Computed values

LDA predicts that tetragonal KBaTi2O6 in P4/mmm, #123 has a calculated electronic band gap of 0.00 eV.

MACE-MPA-0 (machine-learned potential) gives tetragonal LuSi2TaO8 in I-4m2, #119 a second-order elastic constant C44 of 89.52 GPa, a ν_VRH of 0.295, a polycrystalline longitudinal elastic wave velocity vl of 7.090 km s⁻¹, a vt (polycrystal) of 3.822 km s⁻¹ and a Debye temperature ΘD from the average sound velocity of 569.9 K.

LDA gives orthorhombic GaB3N2As2 in Pmm2, #25 a me* of 0.44 m₀.

PBEsol predicts that Ba2HfPbO6 in P4/mmm has a ΔHf of -2.63 eV atom⁻¹.

Experimentally, unstrained Cs2TeI6 (Fm-3m) has a band gap of 1.5 eV (powder, 300 K, UV-vis absorption). PBEsol+D3(BJ)+SOC gives vacancy-ordered double perovskite cesium tellurium iodide (shear strain of +3.6% between the [110] and [001] directions) a calculated electronic band gap of 0.81 eV.

MACE-MPA-0 (machine-learned potential) gives orthorhombic WMn in Cmmm, #65 (shear strain of +2.25% between the [100] and [001] directions) a strain energy of 2.572 meV/atom and a shear stress τ of 2.624 GPa.

PBEsol predicts that GaAlAs2 in Pm (remark: doubtful: it relaxed to a cell whose proportions differ from the given one's by over 8%) has a configurational energy (Cm ordering taken as zero) of 0.525 meV/atom.

PBEsol predicts that Cd2Mn2PAs in P4mm has a density of electronic states g(E) within roughly 0.2 eV on either side of the Fermi level of 0.753 states/eV per atom and a largest atomic spin magnetic moment of 2.833 μB.

MACE-MPA-0+D3(BJ) (machine-learned potential) predicts that monoclinic HfSeTe in P2/m, #10 (uniaxial strain ∥ [100]: +1.2%) has a wavenumber of the lowest-lying optical phonon at the Brillouin zone centre (negative if imaginary) of 52.33 1/cm.

SCAN predicts that trigonal LaCrTeO6 in P-31m, #162 (remark: doubtful: it includes the strain energy of another functional's geometry) has a configurational energy (P-31c ordering taken as zero) of 279.8 meV/atom.

HSE06 predicts that Ba2Si in Fm-3m has a calculated direct gap Eg,dir of 0.394 eV.

r2SCAN gives rhombohedral Au2CuSn3 in R-3c, #167 (pressure: 3 GPa) a calculated electronic band gap of 0.00 eV.

r2SCAN gives monoclinic Ti2RuNiSi2 in P21/m, #11 a V/N of 13.7 Å3/atom.

PBE gives trigonal Ge3SSeTe in P3m1, #156 ((11-20)-plane biaxial strain: -0.75%) an a-axis lattice constant of 3.991 angstrom, a unit-cell parameter c of 10.34 angstrom, a density of 5.285 g cm⁻³, an average distance from each atom to its closest neighbor of 2.683 angstrom, a d_min(Se–first shell) of 2.673 angstrom and a strain perpendicular to the (11-20) plane of 0.368 %.

PBE gives rhombohedral VAl3O6 in R3, #146 ((0001)-plane biaxial strain: +1%) a magnetization M of 0.20 Bohr magnetons per atom.

optB88-vdW predicts that tetragonal Mg2GaVP4 in I-4, #82 (+2% (100) biaxial strain, out-of-plane dimension fixed) has a strain energy of 7.394 meV/atom and an average in-plane normal stress (+ tensile, − compressive) of 2.492 GPa.